We ran DFT-PBEsol on KSrCO3F [P-6m2] and found that its volume is 15.9 Å³/atom. In experiments on it, the volume is 16.07 Å³/atom (293 K, diffraction).
We ran DFT (r2SCAN) on Co2ScO6 [P-31m] and found that its density is 4.841 g/cm³, its mean distance to the nearest neighbour is 1.867 Å, its lattice constant a is 4.785 Å, its lattice constant c is 4.477 Å and its mean distance from the Sc site to its 6 nearest neighbours is 2.121 Å.
When IrGa2 [Fm-3m] is calculated with DFT (r2SCAN), the formation energy is -0.43 eV/atom.
When Zr5Sb4 [P6_3/mcm] (-1% (11-20) biaxial strain) is calculated with DFT-PBEsol, the theoretical band gap is 0.00 eV.
When WTaMoCo5 [Cm] is calculated with DFT-PBEsol, the formation energy is -0.05 eV/atom.
When Ca2Ga2O5 [Ima2] (+2% biaxial strain in the (001) plane, other dimensions held) is calculated with hybrid DFT (HSE06), the theoretical smallest direct gap is 3.582 eV.
We ran MACE-MPA-0 (machine-learned potential) on Hf2FePb [Cmcm] and found that its shear modulus (Hill average) is 40.85 GPa, its Young's modulus (Hill average) is 107.2 GPa, its Poisson's ratio (Hill average) is 0.312, its longitudinal speed of sound in a polycrystal is 3.386 km/s, its transverse speed of sound in a polycrystal is 1.770 km/s and its elastic Debye temperature is 218.1 K.
When BaCu2O2 [I4_1/amd] is calculated with DFT (r2SCAN), the density is 5.971 g/cm³, the mean distance to the nearest neighbour is 1.992 Å, the lattice constant a is 5.725 Å, the lattice constant c is 10.06 Å and the mean distance from the Ba site to its 6 nearest neighbours is 2.785 Å. In experiments on it, a = 5.722, c = 10.064 Å (diffraction).